Calculated properties

At the DFT-PBE level, KScZr$_{2}$O$_{6}$ in Amm2 (pressurized to 4 GPa) shows a calculated minimum direct band gap of 3.819 eV.
Experimentally, unstrained ScN (rock-salt, Fm-3m) has a smallest direct gap of 2.1 eV. According to DFT-HSE06, ScN in P6$_{3}$mc (keeping the InN lattice) has a calculated minimum direct band gap of 4.211 eV.
According to r2SCANh, SrLi4CTe in R3m (at 9 GPa) has a calculated minimum direct band gap of 1.394 eV.
According to DFT-PBE, WMoO6 in P4/mmm has a calculated minimum direct band gap of 0.265 eV.
At the HSE06@PBE level, SnZnSSe in P$\bar{6}$m2 shows a calculated minimum direct band gap of 2.268 eV.
Experiment gives unstrained MgO (Fm-3m) a band gap of 7.77 eV (reflectance). According to DFT-r2SCAN, MgO in Fm$\bar{3}$m (+1.5% (111) biaxial strain) has a calculated minimum direct band gap of 5.339 eV.
At the HSE06@PBE level, MoSeTe in P$\bar{6}$m2 (-4.5% (0001) biaxial strain) shows a calculated minimum direct band gap of 1.213 eV.
According to DFT (LDA), KScAg4O4 in I-4m2 has a calculated minimum direct band gap of 1.067 eV.
According to optB88-vdW, Ge4 S1 Se1 Te2 in Pm, monoclinic (-2.4% biaxial strain in the (001) plane) has a calculated minimum direct band gap of 0.435 eV.
At the optB88-vdW level, LaOH in Fddd shows a calculated minimum direct band gap of 2.340 eV.
According to HSEsol, ordered Sc$_{0.75}$In$_{0.25}$N in P4/mmm has a calculated minimum direct band gap of 1.326 eV.
At the DFT-PBE level, La$_{2}$ScGaO$_{6}$ in Fm$\bar{3}$m shows a calculated minimum direct band gap of 3.137 eV.
According to HSE06@PBE, SrHfTa$_{2}$O$_{8}$ in Cm (+1.5% (001) biaxial strain) has a calculated minimum direct band gap of 5.283 eV.
Experimentally, unstrained TiO2 (rutile, P42/mnm) has a smallest direct gap of 3.2 eV. According to DFT (LDA), rutile TiO$_{2}$ (+1% (001) biaxial strain) has a calculated minimum direct band gap of 1.822 eV.
Experimentally, Cu2CdGeS4 (Pmn21) has a band gap of 2.05 eV (orthorhombic). According to DFT-PBEsol, wurtzite-stannite Cu$_{2}$CdGeS$_{4}$ has a calculated minimum direct band gap of 0.420 eV.
At the HSE03 level, Th2AsO2I in P4mm shows a calculated minimum direct band gap of 0.605 eV.
According to DFT-PBE, Li2TiSiO5 in P4/nmm (-0.75% biaxial strain in the (001) plane) has a calculated minimum direct band gap of 3.545 eV.
According to rev-vdW-DF2, ordered WS$_{0.75}$Se$_{1.25}$ in P3m1 (under uniaxial strain of +0.75% in the [0001] direction) has a calculated minimum direct band gap of 1.024 eV.
According to HSE06@PBE, a 2D slab of ordered InCl$_{0.5}$Br$_{0.5}$ (biaxial in-plane strain ε = +1%) has a calculated minimum direct band gap of 3.131 eV.
According to DFT-r2SCAN, Cs2SnI6 in Fm-3m (+1.5% biaxial strain in the (001) plane) has a calculated minimum direct band gap of 0.462 eV.
According to GW (G0W0@PBE), InGa$_{2}$N$_{3}$ in I$\bar{4}$m2 (under uniaxial strain of +1% in the [001] direction) has a calculated minimum direct band gap of 1.409 eV.
Measurements on SiC (cubic, F-43m) at ambient pressure find a smallest direct gap of 6.0 eV (300 K). At the LAK level, β-SiC (pressurized to 2.5 GPa) shows a calculated minimum direct band gap of 5.541 eV.
At the PBE+D3 level, CaCdHg6S8 in P-42m shows a calculated minimum direct band gap of 0.224 eV.
According to DFT-HSE06, a sheet of GeBiSbSe4 has a calculated minimum direct band gap of 1.416 eV.